{"formula": "RhSbTe", "sg": "Pmn21", "xc": "PBEsol+DMFT", "maximum PM-phase persistent d-shell moment [Bohr magnetons]": 0.000, "largest instantaneous d-shell magnetic moment [Bohr magnetons]": 1.137, "mass enhancement m*/m": 1.040}
{"formula": "LiMgPdSn", "sg": "F-43m", "xc": "r2SCAN", "lattice parameter a [Å]": 6.455, "density [g/cc]": 6.331, "nearest-neighbor distance averaged over all atoms [Å]": 2.795, "observed": "a = 6.42 Å (diffraction)"}
{"formula": "CdSn3S3Se", "sg": "R3m", "xc": "SevenNet-0 (machine-learned potential)", "ΔEf [eV/atom]": -0.44}
{"formula": "C8H4Cl2N2", "sg": "C2/c", "xc": "r2SCAN+D3(BJ)-ATM", "remark": "doubtful", "hole effective mass (harmonic mean over directions) [m₀]": 1.970}
{"formula": "Mo2Co5Rh", "sg": "Amm2", "xc": "SevenNet-l3i5 (machine-learned potential)", "V/N [Å^3/atom]": 12.2}
{"formula": "Y4AuAsSe2", "sg": "P2/m", "case": "+0.8% uniaxial strain along [010]", "xc": "PBEsol", "D(E) averaged from about 0.2 eV below to about 0.2 eV above EF [states/eV per atom]": 0.517, "strain energy per atom [meV/atom]": 0.345, "σ (uniaxial, tension positive) [GPa]": 0.653}
{"formula": "CoPd2Ge4", "sg": "C2/m", "xc": "PBEsol", "ΔEf [eV/atom]": -0.33}
{"formula": "Ga4Si3GeO14", "sg": "R-3m", "xc": "r2SCAN", "ΔEf [eV/atom]": -2.27}
{"formula": "D019 V3Sn", "case": "-1% biaxial strain in the (0001) plane", "xc": "PET-MAD-S 1.6 (machine-learned potential)", "strain energy per atom [meV/atom]": 2.186, "mean in-plane stress (negative in compression) [GPa]": -2.323}
{"formula": "borazine (BNH2)", "xc": "r2SCAN+D4", "me* [m₀]": 1.83}
{"formula": "IrAu3", "sg": "Pm-3m", "xc": "PBEsol", "ΔEf [eV/atom]": 0.38}
{"formula": "Pt2AuCu2Pd3", "sg": "C2/m", "case": "+3.6% uniaxial strain along [010]", "xc": "r2SCAN", "calculated E_gap [eV]": 0.00}
{"formula": "Sr4ZnCdSi4O2S12", "sg": "P-4", "case": "+3% uniaxial strain along [100]", "xc": "PBEsol", "me* [m₀]": 0.34}
{"formula": "Ru3Ir", "sg": "P3m1", "xc": "PBEsol", "lattice parameter a [Å]": 2.700, "cell parameter along the c axis [Å]": 25.66, "density [g/cc]": 15.23, "nearest-neighbor distance averaged over all atoms [Å]": 2.631, "minimum first-shell coordination distance d_min of Ru [Å]": 2.599, "distance from ruthenium to the furthest atom in its first coordination sphere [Å]": 2.700}
{"formula": "Ba2MgZnAs4", "sg": "I-4m2", "xc": "r2SCAN", "V/N [Å^3/atom]": 25.8}
{"formula": "TaMoCo3Cu", "sg": "R3m", "xc": "PBEsol+DMFT", "calculated E_gap [eV]": 0.00}
{"formula": "MgCdHg4S6", "sg": "Cm", "case": "+0.8% uniaxial strain along [100]", "xc": "PBEsol", "calculated E_gap [eV]": 0.34}
{"formula": "Heusler Cu2MnSn", "case": "spins tetrahedral", "xc": "r2SCAN", "total magnetic moment per atom [Bohr magnetons per atom]": 0.00, "observed": "Cu2MnSn (L21, Fm-3m): saturation moment per atom = 1.03 μB (spontaneous magnetisation at 4.2 or 5 K)"}
{"formula": "MnRh2Al", "sg": "P4/mmm", "xc": "vdW-DF2", "remark": "doubtful: it includes the strain energy of another functional's geometry", "ΔEf [eV/atom]": -0.61}
{"formula": "PbFe4As10O22", "sg": "P-1", "case": "-1% biaxial strain in the (001) plane", "xc": "r2SCAN+rVV10", "remark": "not the ground state", "lowest ω_opt(Γ) (< 0 if imaginary) [1/cm]": 37.34}
{"formula": "Pb4H8N2S2", "sg": "C2/c", "xc": "M06-SX", "calculated E_gap [eV]": 2.75}
{"formula": "CaAuAl4Ge2", "sg": "R-3m", "xc": "PET-OMat-S (machine-learned potential)", "GH [GPa]": 29.86, "VRH Young's modulus [GPa]": 78.35, "C11 [GPa]": 115.0, "C12 [GPa]": 54.79, "C13 [GPa]": 45.96, "C33 [GPa]": 104.2}
{"formula": "BaCaCu4O6", "sg": "Pmm2", "xc": "MACE-MPA-0 (machine-learned potential)", "lowest ω_opt(Γ) (< 0 if imaginary) [1/cm]": 54.99}
{"formula": "Pb2SiGe2", "sg": "Cm", "case": "-1% uniaxial strain along [100]", "xc": "PBEsol", "strain energy per atom [meV/atom]": 0.688, "σ (uniaxial, tension positive) [GPa]": -0.715}